{"formula": "NaPbLaTe3", "sg": "Imm2, #44", "xc": "r2SCAN+rVV10", "bulk modulus [GPa]": 36}
{"formula": "V3NiB5", "sg": "Cmcm", "xc": "r²SCAN", "bulk modulus [GPa]": 288}
{"formula": "HfTe", "sg": "P-6m2", "xc": "PBEsol", "bulk modulus [GPa]": 112}
{"formula": "BeGa2Se4", "sg": "I-4, #82", "xc": "r2SCAN+rVV10", "bulk modulus [GPa]": 54}
{"formula": "Na3Al3Te2O12", "sg": "Ia-3d, #230", "xc": "r²SCAN", "bulk modulus [GPa]": 124}
{"formula": "FeCoBe", "sg": "I4mm, #107", "xc": "r²SCAN", "bulk modulus [GPa]": 163}
{"formula": "Pd2Au3", "sg": "C2/m", "xc": "PBEsol", "bulk modulus [GPa]": 188}
{"formula": "W3MoB4Se11S", "sg": "P-3m1, #164", "xc": "r2SCAN+rVV10", "bulk modulus [GPa]": 49}
{"formula": "Na2Nd2TbTe2Se3", "sg": "R3m", "xc": "r²SCAN", "bulk modulus [GPa]": 41}
{"formula": "Rb6Mn2ZrO2F10", "sg": "I4/mmm, #139", "xc": "r2SCAN+U+rVV10", "bulk modulus [GPa]": 58}
{"formula": "ZrTi", "sg": "Pmma", "expt.": "ZrTi (alloy, P63/mmc): bulk modulus 93.4 GPa (298 K, ultrasonic sound velocities)", "xc": "PBEsol", "bulk modulus [GPa]": 106}
{"formula": "Ag2MgGeS4", "sg": "I-4, #82", "xc": "r²SCAN", "bulk modulus [GPa]": 60}